Mg2PbS3 (space group P-3m1) by DFT-HSE06 → calculated smallest direct gap 2.630 eV
thortveitite-type In2Si2O7 by HSE06+BSE → refractive index at 589 nm with excitons 1.862
WC-type NbN by DFT-r2SCAN → density of states within about 0.2 eV of the Fermi level 0.089 states/eV per atom, shear modulus (Hill average) 227.2 GPa, Young's modulus (Hill average) 555.1 GPa, elastic constant C11 602.7 GPa, elastic constant C12 215.9 GPa, elastic constant C13 138.3 GPa; vs measured: NbN (hexagonal epsilon, P63/mmc): Young's modulus = 510 GPa (ceramic, 300 K, ultrasonic measurements); NbN (hexagonal epsilon-NbN, P63/mmc): shear modulus = 200.5 GPa (ceramic, 300 K, ultrasonic interferometry)
InCl2Br (space group C2/m) by PET-OMAD-S+D3(BJ) (machine-learned potential) → volume 26.4 Å³ per atom
Au2GaAlO4 (space group Pnnm) by PET-OMAD-S (machine-learned potential) → shear modulus (Hill average) 70.28 GPa, Young's modulus (Hill average) 185.8 GPa, Poisson's ratio (Hill average) 0.322, longitudinal speed of sound in a polycrystal 5.171 km/s, transverse speed of sound in a polycrystal 2.650 km/s, elastic Debye temperature 391.5 K
MnRh2Al3 (space group P4/mmm) by DFT-HSE06 → lowest optical phonon at the zone centre (negative if imaginary) 111.4 cm⁻¹
AgCu2AsTe4 (space group Pmn21) by DFT-HSE06 → calculated band gap 0.00 eV
kesterite Cu2ZnSnSe4, -2% uniaxial strain parallel to [001] by r²SCAN+D3(BJ) (remark: doubtful: the gap is so narrow that the bands may be crossed or inverted) → calculated band gap 0.09 eV; vs measured: unstrained Cu2ZnSnSe4 (I-4): band gap = 1.0 eV (direct)
WCo3Al2 (space group P4/mmm) by DFT-PBEsol → formation energy -0.41 eV per atom
W3Cu (space group Pm-3n) by DFT (LDA) → density of states within about 0.2 eV of the Fermi level 0.724 states/eV per atom
Cu3VSe3Te (space group R3m) by DFT-r2SCAN → density 5.541 g/cm³, mean distance to the nearest neighbour 2.388 Å, lattice constant a 8.096 Å, lattice constant c 9.600 Å, mean distance from the V site to its 10 nearest neighbours 2.659 Å
Ba2Sc2O5 (space group C2/m) by SevenNet-l3i5 (machine-learned potential) (remark: without LO-TO splitting) → highest zone-center phonon 591 cm⁻¹